Simulation summary

## MgAu5Bi in P4/mmm, neutral Au self-interstitial (Au_i), relative to the pure elements, supercell of 28 atoms
OFR2 results
remark: doubtful: it includes the strain energy of another functional's geometry
defect formation energy: -0.35 eV

## rock-salt lead selenide, Pb-site Pt (PtPb), 12.5% Pt substitution
DD-RSH-CAM results
calculated widest gap near the Fermi level: 0.433 eV
calculated gap between filled and empty levels: 0.433 eV
experimental value: undoped PbSe (cubic, Fm-3m): band gap = 0.28 eV (298 K)

## Ta2AlC MAX phase in P63/mmc, Al-site As (AsAl), sublattice concentration 1/8
r²SCAN results
lattice constant a: 3.094 Å
lattice constant c: 13.74 Å
mean distance from the doped site to its 12 nearest neighbours: 2.943 Å
change in volume per atom: -0.304 %

## shandite-type Rh3Pb2S2, Pb-site Cd (CdPb) (6-fold site), sublattice concentration 1/8
GGA-PBEsol results
density of states within about 0.4 eV of the Fermi level: 0.414 states/eV per atom

## La4SnSb2 in I-42d, Sn-site Ge (GeSn), sublattice concentration 1/4
HSE06 results
substitution energy: -0.01 eV

## tungsten trioxide in P6322
HSE06 results
calculated band gap: 2.41 eV
experimental value: WO3 (P21/c): band gap = 2.7 eV (indirect)

## Ta2VMoC2 in P3m1, neutral C self-interstitial (C_i), relative to the pure elements, supercell of 24 atoms
r2SCAN+SOC results
remark: doubtful: it includes the strain energy of another functional's geometry
defect formation energy: -0.18 eV

## TiHfZrTaSe8 in P2/m
LDA results
volume: 21.9 Å³ per atom

## laitakarite (Bi4Se3) in R-3m, C substituting for Se (3-fold site), 1 in 12
r2SCAN+D3(BJ) results
net spin moment of the cell: 0.000 μB
largest spin moment on one atom: 0.000 μB

## AuCu2InSn4 in P-3m1, (10-10)-oriented surface, 11.3 Å thin film
LDA results
density of states within about 0.2 eV of the Fermi level: 0.355 states/eV per atom

## CdZnSSe in Pmn21, (100)-oriented surface, 8.1 Å thin film
HISS results
calculated smallest direct gap: 3.333 eV
experimental value: Cd0.5Zn0.5S0.5Se0.5 (wurtzite, P63mc): band gap = 2.43 eV (film, 300 K, optical transmission)

## YPd5Si in P4/mmm, Pd-site Au (AuPd) (12-fold site), sublattice concentration 1/20
rMS-RPBEl results
density of states within about 0.4 eV of the Fermi level: 0.178 states/eV per atom

## Cd8ZrTi3O16 in P2
HSE06 results
calculated band gap: 3.36 eV

## Sc4FeBi in C2/c, (001)-oriented surface, 5.2 Å thin film
mBEEF results
density of states within about 0.2 eV of the Fermi level: 0.748 states/eV per atom

## Gd2SCl4 in C2/c, neutral Cl vacancy (VCl) (next to 2 Gd), relative to the pure elements, supercell of 28 atoms
PET-OMat-S (machine-learned potential) results
defect formation energy: 2.95 eV

## Ir2B3 in P63/mmc, neutral O interstitial, 70-atom cell, Ir-rich
r²SCAN results
remark: doubtful: the cells may differ in a second way, such as a distortion that only some of them made, so their differences needn't come from the stated change
defect formation energy: 0.11 eV

## Si8C7Ge in Amm2, B substituting for C (site 1 of 4), 1 in 14
GGA-PBEsol results
substitution energy: 0.96 eV

## MnCo5Ga4 in P4/mmm
GGA-PBEsol results
energy of formation: -0.27 eV per atom

## NbGeTe4 in Cmc21, sheet, 2-layer slab
HSE06+D3(BJ) results
calculated band gap: 0.00 eV

## MgSc2N in P63/mmc, (11-20) surface, 8.0 Å film
HSEsol results
remark: doubtful: it includes the strain energy of another functional's geometry
surface energy: 1.44 J/m²

## Ce4S5O3 in P-43m
r²SCAN results
density: 5.361 g/cm³
mean distance to the nearest neighbour: 2.653 Å
lattice constant a: 6.198 Å
mean distance from O to its 4 nearest neighbours: 2.654 Å
mean distance from S to its 4 nearest neighbours: 2.704 Å

## Au2Ag in I41/amd, neutral Ag interstitial, 24-atom cell, Ag-rich
r²SCAN results
defect formation energy: 3.86 eV

## lutetium tantalate in C2/m, (001)-oriented surface, 13.4 Å thin film
HSE06 results
calculated smallest direct gap: 5.659 eV

## Mg5ZnO6 in P-4m2
LDA results
remark: doubtful: it includes the strain energy of another functional's geometry
energy of formation: -2.64 eV per atom

## Hf3Zr3NbN7 in Cm, O substituting for N (site 5 of 7), 1 in 21
MACE-MPA-0 (machine-learned potential) results
substitution energy: -1.14 eV

## Pt3Si in C2/m, Al substituting for Si, 1 in 8
r²SCAN results
density of states within about 0.4 eV of the Fermi level: 0.349 states/eV per atom

## NbMo2CrC2 in P3m1, Ti substituting for Nb, 1 in 4
r2SCAN+SOC results
remark: doubtful: the average over energy may be far from the value at the Fermi level itself, and can even change the other way
density of states within about 0.4 eV of the Fermi level: 0.545 states/eV per atom

## KHSe3 in P-1, (100)-oriented surface, 18.9 Å thin film
GGA-PBEsol results
electron affinity: 3.86 eV

## CoI3 in R-3, sheet, 2 layers
LDA results
ionization potential: 5.55 eV

## Co2Pt2Ni3 in R-3m, (11-20) surface, 5.2 Å film
r2SCAN+rVV10 results
density of states within about 0.2 eV of the Fermi level: 0.981 states/eV per atom
spin polarisation near the Fermi level: -62.75 %
largest spin moment on one atom: 2.170 μB

## Rb2NiF5 in P4/mmm
r2SCAN+rVV10 results
largest spin moment on one atom: 0.912 μB

## Ca8Bi5S in I-4, neutral Bi vacancy (VBi) (site 1 of 2), supercell of 28 atoms
r²SCAN results
mean outward shift of the defect site's first shell of neighbours: 0.097 Å
largest shift of a host atom: 0.356 Å